DFT results

formula, space group, system, functional, remark, result, experiment
AlH3Mo3N8OSi2, Cm, -, r2SCAN+D4, -, net magnetic moment μ 0.00 Bohr magnetons per atom, -
AgBa2O3, C2/m, -, r2SCAN+rVV10, -, formation energy -2.07 eV atom⁻¹, -
silicon carbide, Cmc2_1, -, r2SCAN, -, volume 11.0 Å³/atom, "volume 10.35 Å³/atom (292 K, diffraction)"
(001)-oriented Ga2O13Sn4Zr surface, P2/m, -, r2SCAN, may be polar, specific surface energy 1.27 J/m², -
Al2Li2Pt, R-3m, -, PBEsol, -, K_0 87 GPa, -
CdBeS2, I-42d, -, r2SCAN+rVV10, -, formation energy -0.98 eV atom⁻¹, -
CoS2Zn, I-42d, -, r2SCAN, -, G 35 GPa; elastic modulus 92 GPa, -
Bi2O9V2Zn, Cmc2_1, -, r2SCAN+rVV10, -, K_0 56 GPa, -
(0001)-oriented BaN3Th2 surface, P-3m1, -, r2SCAN, -, E_vac − E_F 2.67 eV, -
Fe3Ga2, R-3m, (0001) surface, r2SCAN, -, specific surface energy 1.36 J/m², -
BiCs5O3Ta, Cmc2_1, NM calculation, r2SCAN+rVV10, -, crystal density 4.57 g/cm^3; atomization energy per atom 3.94 eV atom⁻¹; DOS at E_F 0.14 per eV per atom, -
Ca5Mn2N6, Pm, -, HSE06, -, calculated direct gap E_g^dir 1.81 eV, -
IrNaO6Sr2, P2_1/c, -, r2SCAN, -, formation energy -1.95 eV atom⁻¹, -
(10-10)-oriented RbTe3Y2 surface, P6_3/mmc, -, r2SCAN+rVV10, -, specific surface energy 0.54 J/m², -
Ba3IrO6, P2_1/c, -, r2SCAN+rVV10, -, crystal density 7.00 g/cm^3; energy above the convex hull of competing phases -3 meV/atom; atomization energy per atom 5.42 eV atom⁻¹, -
Cd3Ni2Zr, Fd-3m, -, r2SCAN, -, volume 17.4 Å³/atom, -